DFT results

When tetragonal lead aluminum telluride (PbAl$_{2}$Te$_{4}$) [I422] is calculated with DFT-PBE, the effective mass of electrons is 0.16 m_0.
We ran PET-MAD-S 1.6 (machine-learned potential) on phenacite-type germanium(IV) nitride and found that its formation enthalpy is -0.19 eV/atom. As measured, Ge3N4 (phase not stated) has a formation enthalpy of -61.9 kJ/mol, or -0.0917 eV/atom (298 K).
When tetragonal MnO (manganese monoxide) [P4$_{2}$/mmc] (on the lattice of CuO) is calculated with DFT-PBE, the magnetization M is 1.68 μ_B/atom.
When LaAgZn [P-6m2] (+1% uniaxial strain along [11-20]) is calculated with DFT-PBE, the DOS near E$_{F}$ (about ±0.2 eV) is 0.764 states/eV per atom, the strain energy per atom is 0.373 meV atom⁻¹ and the uniaxial stress σ (positive in tension) is 0.622 GPa.
When trigonal scandium yttrium nitride (ScYN$_{2}$) [P3m1] is calculated with DFT-PBE, the direction-averaged optical dielectric constant is 7.091 and the long-wavelength refractive index n$_{∞}$ averaged over polarisation directions is 2.663.
When monoclinic W$_{2}$Mo$_{2}$S$_{7}$Se [Pm] is calculated with PBE+D3(BJ), the effective mass of electrons is 0.63 m_0.
When trigonal ordered Sn$_{0.2}$Si$_{0.8}$C [P3m1] (-0.75% biaxial strain in the (0001) plane) is calculated with DFT-r2SCAN, the m$_{h}$* (harmonic average over directions) is 0.585 m_0.
When orthorhombic CaMgAsI [Pmm2] is calculated with DFT (LDA), the lowest optical-branch frequency at the BZ center (negative for an imaginary mode) is 22.25 1/cm.
When hexagonal GaBSb$_{2}$ [P-6m2] is calculated with rev-vdW-DF2, the DOS near E$_{F}$ (about ±0.2 eV) is 0.452 states/eV per atom and the avg. Fermi velocity v$_{F}$ is 8.092 10⁵ m/s.
We ran r2SCAN+D3(BJ) on a sheet of SnS$_{2}$ (tin(IV) sulfide) (remark: without LO-TO splitting) and found that its maximum zone-center phonon frequency (no LO-TO splitting) is 363 1/cm.
We ran MS2 on tetragonal magnesium tin oxide (MgSnO$_{2}$) [P4mm] and found that its theoretical VBM–CBM gap is 1.25 eV.
When trigonal Si$_{6}$C$_{5}$Ge [P3m1] is calculated with r2SCAN+rVV10 (remark: doubtful), the DOS near E$_{F}$ (about ±0.4 eV) is 0.135 states/eV per atom.
We ran GLLB-SC on zircon-type bismuth orthovanadate (-1.2% uniaxial strain along [110]) and found that its theoretical VBM–CBM gap is 3.87 eV.
When Mg4TeSe3 [P-43m] is calculated with DFT-PBEsol, the bulk modulus K is 45 GPa.
When ZrO2 [Pca21] (-1.5% biaxial strain in the (001) plane, other dimensions held) is calculated with DFT-PBEsol, the total (electronic + ionic) dielectric constant is 23.7. As measured, ZrO2 (phase not stated) has a static permittivity of 25 (gate dielectric).
When HgMgSeTe [Pmm2] is calculated with DFT-PBE, the volumetric mass density is 5.598 g cm⁻³, the mean nearest-neighbour distance is 2.699 Å, the a-axis length is 4.518 Å, the cell length b is 4.522 Å, the c-axis lattice parameter is 6.264 Å and the average Mg-site bond length (4 nearest neighbors) is 2.710 Å.
We ran r2SCAN+rVV10 on AlB2-type niobium diboride [P6/mmm] and found that its Θ$_{D}$ (elastic) is 857.3 K. As measured, NbB2 (P6/mmm) has a Debye temperature of 846 K (polycrystal, calorimetric, low-temperature specific heat).
We ran PET-OMat-S (machine-learned potential) on orthorhombic Co-Pt-Pd-Ni compound CoPtPdNi [Cmmm] and found that its formation enthalpy is 0.01 eV/atom.
We ran DFT-PBEsol on rhombohedral potassium niobium oxide [R3m] (+1% biaxial strain in the (0001) plane) and found that its effective mass of electrons is 0.62 m_0.
When YSc2N3 [P-3m1] (+1% biaxial strain in the (10-10) plane) is calculated with CHGNet 0.3.0 (machine-learned potential), the strain energy per atom is 1.999 meV atom⁻¹ and the mean biaxial stress (tension positive) is 2.530 GPa.
We ran MACE-MPA-0 (machine-learned potential) on TiRuIr2O8 [Pmmm] (+2% biaxial strain in the (001) plane) and found that its strain energy per atom is 13.24 meV atom⁻¹ and its mean biaxial stress (tension positive) is 9.374 GPa.
We ran PET-MAD-S 1.6 (machine-learned potential) on Tl3GeF7 [P4/mbm] (-0.8% biaxial strain in the (001) plane) and found that its strain energy per atom is 0.304 meV atom⁻¹ and its mean biaxial stress (tension positive) is -0.356 GPa.
We ran GLLB-SC on AlIn2N3 [Cmcm] and found that its effective mass of electrons is 0.15 m_0.
We ran rSCAN on Zn2GeSe3 [P3m1] and found that its theoretical min. direct gap is 1.469 eV.
When monoclinic hafnium titanium niobium nitride (Hf$_{2}$Ti$_{3}$NbN$_{6}$) [C2/m] (-1% biaxial strain in the (001) plane) is calculated with PET-MAD-S 1.6 (machine-learned potential), the average volume per atom is 10.3 Å³/atom.
We ran DFT-PBE on triclinic ordered Si$_{1.25}$Ge$_{1.75}$P$_{4}$ [P1] and found that its formation enthalpy is 0.07 eV/atom.
We ran DFT-PBEsol on face-centered cubic iridium and found that its DOS near E$_{F}$ (about ±0.2 eV) is 0.898 states/eV per atom, its avg. Fermi velocity v$_{F}$ is 8.019 10⁵ m/s, its Voigt–Reuss–Hill shear modulus is 242.5 GPa, its E$_{Hill}$ is 602.9 GPa, its single-crystal elastic constant C11 is 644.8 GPa and its single-crystal elastic constant C12 is 263.9 GPa. In the lab, it shows a shear modulus of 208.88 GPa (A1 (fcc)), a Young's modulus of 517 GPa (fcc, 293 K, static), a C11 of 599.47 GPa (single crystal, 298 K) and a C12 of 242 GPa (single crystal, 300 K).
When GeSi2 [P3m1] is calculated with GFN1-xTB (tight binding), the single-crystal elastic constant C44 is 37.43 GPa.
When tetragonal SiSe$_{2}$ (silicon(IV) selenide) [I-42d] is calculated with DFT-PBE, the volumetric mass density is 3.744 g cm⁻³, the mean nearest-neighbour distance is 2.312 Å, the a-axis length is 5.986 Å, the c-axis lattice parameter is 9.210 Å and the average Si-site bond length (4 nearest neighbors) is 2.312 Å. As measured, SiSe2 (Ibam) has a density of 3.65 g/cm³.
We ran HSE06@PBE on Li2ZnGeO4 [C2/m] and found that its theoretical min. direct gap is 4.827 eV.
We ran TPSS on tetragonal potassium tantalum vanadium oxide (K$_{3}$TaV$_{2}$O$_{9}$) [P4/mmm] (remark: doubtful: it includes the strain energy of another functional's geometry) and found that its formation enthalpy is -2.26 eV/atom.
We ran GFN1-xTB (tight binding) on bulk Janus 3R-MoSSe (+2% uniaxial strain along [11-20]) and found that its theoretical min. direct gap is 1.233 eV.